Calculations on Al2AsGa2P2Sb in No. 5 (1:1 superlattice) with DFT (PBEsol) yield a calculated band gap of 0.86 eV.
Calculations on a sheet of Ga2SeTe (2L, parallel, top-layer Se over bottom-layer Te) with GLLB-SC yield a calculated band gap of 1.61 eV.
Calculations on KNbO3 in P4mm with BLYP yield a calculated band gap of 1.62 eV.
With rev-vdW-DF2, we obtain for TaNbSeSTe2 in P3m1 (1 + 1 superlattice) a calculated band gap of 0.00 eV.
Calculations on GeMgN4SiSn in No. 6 (2:2 superlattice) with HSE06@PBE yield a calculated band gap of 1.65 eV.
With HSE06 hybrid DFT, we obtain for CdMgO4Zn2 in No. 156 (1:1 superlattice) a calculated band gap of 1.88 eV.
With rev-vdW-DF2, we obtain for a sheet of MoSe2 a calculated band gap of 1.51 eV.
With RPBE, we obtain for half-Heusler BiLaPt in No. 216 a calculated band gap of 0.00 eV.
Calculations on GdO3Sc in No. 164 (4:4 superlattice) with B3LYP+D3(BJ)-ATM (remark: doubtful: the k-points may have missed a band edge, or a crossing of bands) yield a calculated band gap of 5.47 eV.
Calculations on AlAsNSb in No. 156 with DFT (PBE) yield a calculated band gap of 0.00 eV.
With LAK, we obtain for Cd2MgO4Zn in No. 123 (1:1 superlattice) a calculated band gap of 0.63 eV.
With HSE03, we obtain for O6Pb2TiZr in No. 99 (1:1 superlattice) a calculated band gap of 2.82 eV.
With DFT (PBEsol), we obtain for CdGeN2 in No. 156 a calculated band gap of 0.00 eV.
Calculations on LaO6Sc2Y in No. 164 (1:1 superlattice) with PW91 yield a calculated band gap of 3.22 eV.
With HSE06@PBE, we obtain for AlGaHgS4 in No. 3 (2:2 superlattice) a calculated band gap of 2.96 eV.
With DFT (PBE), we obtain for AlGeLa2Pt4Si2 in No. 99 (1:1 superlattice) a calculated band gap of 0.00 eV.
Calculations on S4Se3TeW4 in No. 6 with GW (G0W0@PBEsol) yield a calculated band gap of 1.22 eV.
Calculations on a sheet of BiSbSeTe2 (two layers, turned 180°, Te over Sb) with optB86b-vdW yield a calculated band gap of 0.47 eV.
With DFT (PBEsol), we obtain for NiPdSe4 in No. 10 a calculated band gap of 0.00 eV.
With DFT (PBEsol), we obtain for HfZrS2TeSe in P3m1 (4 + 4 superlattice) a calculated band gap of 0.00 eV.
Calculations on rock-salt SrSe in Fm-3m with r²SCAN+D3(BJ) yield a calculated band gap of 2.65 eV. Experiment gives it a band gap of 3.81 eV (NaCl structure, 2 K, indirect, X-Gamma).
With revTPSS, we obtain for rock-salt NZr a calculated band gap of 0.00 eV. Measurements on it find a band gap of 0 eV (a metal, no gap).
Calculations on Cd4S2TeSe in P-4m2 (1 + 1 superlattice) with WC yield a calculated band gap of 0.39 eV.
Calculations on a sheet of Zn2PBr (two layers, turned 180°, Br over P) with HSE06 hybrid DFT yield a calculated band gap of 1.03 eV.